{"formula": "PdSi2Ta2", "sg": "Immm", "xc": "PET-OMat-S (machine-learned potential)", "E_form [eV atom⁻¹]": -0.54}
{"formula": "Pt2S8Se2Sn3", "sg": "P3m1", "case": "ε_[11-20] = -0.5%, uniaxial", "xc": "PET-OMat-S+D3(BJ) (machine-learned potential)", "wavenumber of the lowest-lying optical phonon at the Brillouin zone centre (negative if imaginary) [cm^-1]": 17.59}
{"formula": "Mg2BiS", "sg": "R-3m", "xc": "r²SCAN+rVV10", "mean density of states in a window of roughly ±0.2 eV centred on EF [states/eV per atom]": 0.212, "Fermi velocity averaged over the Fermi surface [10⁵ m/s]": 9.321}
{"formula": "Lu2O6PdZn", "sg": "R-3", "xc": "GGA-PBEsol", "CBM effective mass [m0]": 2.63}
{"formula": "CaScAu2Ga2", "sg": "P-3m1", "case": "at 4 GPa", "xc": "GGA-PBEsol", "wavenumber of the lowest-lying optical phonon at the Brillouin zone centre (negative if imaginary) [cm^-1]": 73.02}
{"formula": "NiAs-type niobium monosulfide", "xc": "BLYP", "volume per atom [Å³ per atom]": 16.6, "observed": "volume = 15.42 Å³/atom (diffraction)"}
{"formula": "B3 beryllium sulfide", "case": "biaxial ε∥ = +2%, (110) plane", "xc": "DSH", "theoretical Eg^dir [eV]": 6.948}
{"formula": "C3GeSi3Sn5", "sg": "Cm", "xc": "r²SCAN", "E_form [eV atom⁻¹]": 0.61}
{"formula": "Al2As8Ga3In3", "sg": "R3m", "xc": "PET-OMAD-S (machine-learned potential)", "E_form [eV atom⁻¹]": -0.27}
{"formula": "V2O5", "sg": "C2/m", "xc": "HSE", "theoretical Eg^dir [eV]": 2.358, "observed": "V2O5 (Pmmn): smallest direct gap = 2.3 eV (powder, diffuse reflectance)"}
{"formula": "Ag2RhTi", "sg": "I4/mmm", "case": "pressurized to 4.5 GPa", "xc": "r²SCAN", "remark": "doubtful", "wavenumber of the lowest-lying optical phonon at the Brillouin zone centre (negative if imaginary) [cm^-1]": 74.60}
{"formula": "Nb5W3", "sg": "P4/mmm", "xc": "HSE", "volume per atom [Å³ per atom]": 16.9}
{"formula": "AlBAs2", "sg": "P-4m2", "case": "+0.5% biaxial strain in the (001) plane", "xc": "AM05", "volume per atom [Å³ per atom]": 18.1}
{"formula": "PdRh2", "sg": "Immm", "xc": "LDA", "mean density of states in a window of roughly ±0.2 eV centred on EF [states/eV per atom]": 1.788, "Fermi velocity averaged over the Fermi surface [10⁵ m/s]": 3.140}
{"formula": "Cu2CaSiSe4", "sg": "I-42m", "xc": "HSE", "remark": "without LO-TO splitting", "top zone-centre optical mode [cm^-1]": 424}
{"formula": "Li4Sb2Sr", "sg": "R-3m", "case": "[1-100]–[0001] shear strain: +1.5%", "xc": "HSE", "remark": "without LO-TO splitting", "top zone-centre optical mode [cm^-1]": 390}
{"formula": "AgCl4Cs5", "sg": "I4/mmm", "case": "ε_[001] = -0.8%, uniaxial", "xc": "HSE", "theoretical E_gap [eV]": 1.90}
{"formula": "AlIn5P6", "sg": "P3m1", "xc": "PET-MAD-S 1.6 (machine-learned potential)", "volume per atom [Å³ per atom]": 24.8}
{"formula": "Cs2K2P2Zn", "sg": "R-3m", "case": "biaxial ε∥ = +0.75%, (11-20) plane", "xc": "r²SCAN", "volume per atom [Å³ per atom]": 39.1}
{"formula": "PdZr", "sg": "Cmcm", "xc": "LDA", "remark": "without LO-TO splitting", "top zone-centre optical mode [cm^-1]": 190}
{"formula": "Al3Mo4Ti", "sg": "I4/mmm", "xc": "r²SCAN", "remark": "without LO-TO splitting", "top zone-centre optical mode [cm^-1]": 379}
{"formula": "BaLa2Hg3", "sg": "P4/mmm", "xc": "r²SCAN", "mass per unit volume [g cm⁻³]": 8.896, "mean NN distance [Å]": 3.394, "unit cell dimension a [Å]": 3.972, "lattice constant c [Å]": 12.03, "average of the 8 shortest interatomic distances from the Ba site [Å]": 3.637}
{"formula": "Al2As4GaIn3P2", "sg": "P1", "xc": "LDA", "theoretical E_gap [eV]": 0.76}
{"formula": "silver indium selenide (AgInSe2)", "sg": "R-3m", "case": "+1.5% axial strain along [1-100] at fixed cross-section", "xc": "HSEsol", "energy relative to the unstrained structure [meV atom⁻¹]": 1.598, "σ (uniaxial, tension positive) [GPa]": 1.524}